Calculated properties

Crystal, Space group, Case, Functional, Result, experiment
Eu2SiS4, P21/m, -, PBE, density 4.57 g/cm³; energy above competing phases 0 meV/atom; cohesive energy 4.49 eV/atom; states at Fermi level 0.06 per eV per atom, "density 4.563 g/cm³ (monoclinic, 100 K, calculated from X-ray cell)"
CsCoO2, I-42d, -, HSE06, formation energy -1.37 eV/atom, -
BaTc2As2, I4/mmm, -, r2SCAN+rVV10, density 7.41 g/cm³; energy above competing phases 79 meV/atom; cohesive energy 4.96 eV/atom; states at Fermi level 0.53 per eV per atom, -
Na₂SrCdAs₂, Pmc2₁, -, HSE06, computed least direct gap 0.72 eV, -
Ta6SnGe, Pm-3, no spin, r2SCAN, volume 17.8 Å³/atom, -
Tl2SiTe3, P-1, -, r2SCAN+rVV10, formation energy -0.24 eV/atom, -
La3CoAl, R3, -, r2SCAN, density 5.90 g/cm³; energy above competing phases 146 meV/atom; cohesive energy 4.11 eV/atom; states at Fermi level 0.89 per eV per atom, -
Li₂Ni₅O₇, C2/m, -, r2SCAN, density 5.84 g/cm³; energy above competing phases 32 meV/atom; cohesive energy 4.67 eV/atom; states at Fermi level 0.30 per eV per atom, -
URhB₄, Cmmm, -, r2SCAN, volume 10.3 Å³/atom, -
HfAuAl, F4̄3m, -, r2SCAN, bulk modulus 135 GPa, -
KLiTe, P6₃/mmc, -, PBE, volume 31.8 Å³/atom, KLiTe (P4/nmm): volume 30.12 Å³/atom (diffraction)
telluronevskite (Bi₃TeSe₂), -, -, r2SCAN+D4, density 7.90 g/cm³; energy above competing phases 2 meV/atom; states at Fermi level 0.05 per eV per atom, -
La2Lu2IrAu3, Pm, -, r2SCAN, volume 24.2 Å³/atom, -
CsAg₂NbO₄, I4̄2m, -, HSE06, volume 18.2 Å³/atom, -
NaAlSi, P4/nmm, -, r2SCAN+rVV10, volume 20.4 Å³/atom, volume 21.03 Å³/atom (diffraction)
SrCu₂ThS₄, Pc, -, r2SCAN, formation energy -1.56 eV/atom, -
Cs₂PoBr₆, Fm3̄m, -, r2SCAN+rVV10, volume 36.5 Å³/atom, volume 36.87 Å³/atom (diffraction)
Fe₂AsF₃, I4̄m2, -, r2SCAN+U, density 3.80 g/cm³; energy above competing phases 340 meV/atom, -
Mg₂CdBi₂, R3m, -, r2SCAN, volume 32.1 Å³/atom, -
rhodium orthovanadate (RhVO₄), Cmcm, -, HSE06, computed band gap 2.13 eV, -
Ca₂ZnAl₃, P6₃/mmc, -, r2SCAN, volume 20.7 Å³/atom, -
Tl2Hg3Se4, C2/c, -, mBJ, computed excess of the least direct gap over the band gap in mBJ 0.14 eV, -
Ca₂CrRuO₆, R3̄, -, r2SCAN, net magnetic moment 0.00 μB/atom, -
Mn₃CoSi, P2₁3, -, PBE, formation energy -0.24 eV/atom, -
BaAgSF, P4/nmm, -, HSE06, computed band gap 2.50 eV, -
layered lithium iron dioxide, R3̄m, -, HSE06, volume 9.1 Å³/atom, -
EuRhSi₃, I4mm, -, r2SCAN, shear modulus 59.5 GPa; Young's modulus 152 GPa, -
URuGe, P6̄2m, -, r2SCAN, formation energy -0.54 eV/atom, -
Ba₂NiRhO₆, Fm3̄m, -, HSE06, computed least direct gap 1.15 eV; density 6.91 g/cm³, -
Rb₂Fe₄O₉, R3̄m, -, r2SCAN, volume 16.2 Å³/atom, -
zircon-type LuVO4, I41/amd, -, r2SCAN, density 6.29 g/cm³; energy above competing phases -196 meV/atom; cohesive energy 6.64 eV/atom, density 6.23 g/cm³ (zircon type)
Ni₄SiB, P6̄, -, r2SCAN, formation energy -0.39 eV/atom, -